DFT results

We ran DFT (PBEsol) on hexagonal Be3GaPBi2 [P-6m2] (constrained to the Be3InPBi2 lattice) and found that its electronic density of states near the Fermi level (within about 0.2 eV) is 0.375 states/eV per atom.
When tetragonal Al4AgMn [I4/mmm] is calculated with DFT (PBE), the net magnetic moment μ is 0.19 μ_B/atom.
We ran DFT (PBEsol) on orthorhombic PbSc2S4 [Pnma] ((001) in-plane biaxial strain of +1.2%) and found that its orientationally averaged effective hole mass (harmonic average) is 0.644 m_e, its E_strained − E_unstrained is 2.045 meV atom⁻¹ and its average in-plane normal stress (+ tensile, − compressive) is 1.352 GPa.
When monoclinic PdPt3Si4 [Pm] (uniaxially strained by +2% along [100]) is calculated with DFT (PBE), the length of lattice vector a is 5.760 Å, the b-axis length is 3.563 Å, the lattice parameter c is 6.008 Å, the D_calc is 10.83 g/cm3, the mean nearest-neighbour (NN) spacing is 2.449 Å and the minimum first-shell coordination distance d_min of Si is 2.439 Å.
When LiNO3 [R3m] is calculated with MACE-MPA-0 (machine-learned potential), the E_f is -1.04 eV/atom. In experiments on LiNO3 (R-3c), the formation enthalpy is -112 kcal/mol (298 K).
We ran HSE06@PBE on monoclinic Sn2Ge3Si3 [Cm] and found that its computed E_gap is 0.70 eV.
When CsLi3S2 [P-3m1] (-1% biaxial strain in the (0001) plane) is calculated with DFT (PBE), the electron effective mass is 0.44 m_e.
When hexagonal Co4MoTi [P-6m2] (strained +3.6% in shear between [0001] and [1-100]) is calculated with DFT (PBE), the electronic density of states near the Fermi level (within about 0.4 eV) is 1.534 states/eV per atom, the spin polarization near the Fermi level is -6.40 %, the maximum site-projected spin moment is 1.002 Bohr magnetons, the E_strained − E_unstrained is 3.471 meV atom⁻¹ and the shearing stress is 2.514 GPa.
When trigonal InNa2ClBr2 [P3m1] is calculated with PET-MAD-S 1.6 (machine-learned potential), the bulk elastic modulus is 22 GPa.
We ran PET-MAD-S 1.6 (machine-learned potential) on CsGaTe2 [C2/c] (-3% biaxial strain in the (010) plane) and found that its V/N is 38.6 Å^3/atom. Experiment gives unstrained CsGaTe2 (C2/c) a volume of 38.40 Å³/atom (diffraction).
When wurtzite SiGe (+4.5% (0001) biaxial strain, out-of-plane dimension fixed) is calculated with r2SCAN meta-GGA, the mean nearest-neighbour (NN) spacing is 2.449 Å, the minimum first-shell coordination distance d_min of Ge is 2.449 Å and the longest Ge bond length in the first coordination shell is 2.488 Å.
We ran DFT (PBE) on rhombohedral Sn2CdZnO6 [R3] (remark: doubtful) and found that its orientationally averaged effective hole mass (harmonic average) is 2.700 m_e.
When MAX-phase GaMo2C ((0001) in-plane biaxial strain of -2.4%) is calculated with DFT (PBEsol), the V/N is 12.7 Å^3/atom.
We ran DFT-LDA on TaAsCl [R3m] (at 2 GPa) and found that its electronic density of states near the Fermi level (within about 0.2 eV) is 0.470 states/eV per atom.
We ran HSE06@PBE on hexagonal KI (potassium iodide) [P63/mmc] (P = 3 GPa) and found that its computed smallest direct gap is 5.044 eV. Experiment gives KI (Fm-3m) at ambient pressure a band gap of 6.3 eV.
When α-zirconium [P63/mmc] (uniaxially strained by -1% along [11-20]) is calculated with DFT (PBEsol), the electronic density of states near the Fermi level (within about 0.2 eV) is 1.035 states/eV per atom, the average v_F is 3.359 10⁵ m/s, the E_strained − E_unstrained is 0.610 meV atom⁻¹ and the uniaxial stress (+ tensile, − compressive) is -0.925 GPa.
When rhombohedral Sr2BaP2O8 [R-3m] is calculated with SevenNet-l3i5+D3(BJ) (machine-learned potential), the V/N is 13.4 Å^3/atom.
When a sheet of SnBr2 is calculated with HSE06 hybrid DFT, the computed E_gap is 2.96 eV.
When Zn2SO4 [P2/c] is calculated with revPBE, the computed smallest direct gap is 3.110 eV.
We ran DFT (PBEsol) on PtNi3SiGe3 [Pm] (-3% biaxial strain in the (001) plane) and found that its V/N is 13.2 Å^3/atom.
We ran GW (G₀W₀@PBE) on trigonal SnHfS2Se2 [P3m1] ((0001) in-plane biaxial strain of -1.5%) and found that its computed smallest direct gap is 1.893 eV.
We ran DFT (PBEsol) on a freestanding sheet of W3Se5S (biaxial strain ε_∥ = +1%) (remark: doubtful) and found that its E_vac − E_CBM is 3.56 eV.
We ran PBE+U on monoclinic Fe5Co2Li5O12 [C2] and found that its length of lattice vector a is 5.204 Å, its b-axis length is 8.917 Å, its lattice parameter c is 9.848 Å and its β angle of the conventional unit cell is 99.70 °.
We ran r2SCAN meta-GGA on Li6SbBi [R-3m] (+1% biaxial strain in the (0001) plane) and found that its computed smallest direct gap is 1.615 eV.
We ran DFT (PBE) on hexagonal MoHfN2 [P-6m2] and found that its V/N is 11.1 Å^3/atom.
We ran PET-OMat-S (machine-learned potential) on WTeO6 [P4mm] (remark: doubtful) and found that its bulk elastic modulus is 199 GPa.
We ran DFT (PBE) on a sheet of MoSTe (-1% biaxial strain in its plane) (remark: doubtful) and found that its ionization energy is 4.43 eV.
We ran PBEsol+SOC on TaIrCo2 [P4/mmm] (at 10 GPa) and found that its electronic density of states near the Fermi level (within about 0.2 eV) is 0.769 states/eV per atom and its average v_F is 3.181 10⁵ m/s.
We ran r2SCAN meta-GGA on triclinic CuAl [P-1] and found that its length of lattice vector a is 4.061 Å, its b-axis length is 6.317 Å, its lattice parameter c is 6.333 Å, its D_calc is 5.497 g/cm3, its mean nearest-neighbour (NN) spacing is 2.448 Å and its closest interatomic contact involving copper is 2.384 Å. Measurements on CuAl (η, C2/m) find a density of 5.31 g/cm³.
We ran DFT (PBEsol) on monoclinic NiPt2CoFe4 [Cm] and found that its computed E_gap is 0.00 eV.
When hexagonal SnO2 (tin dioxide) [P63/mmc] is calculated with PET-OMat-S (machine-learned potential), the V/N is 29.4 Å^3/atom. In experiments on SnO2 (P42/mnm), the volume is 11.92 Å³/atom (diffraction).
When trigonal ScLaS3 [P3m1] is calculated with DFT (PBEsol) (remark: doubtful), the electron effective mass is 1.50 m_e.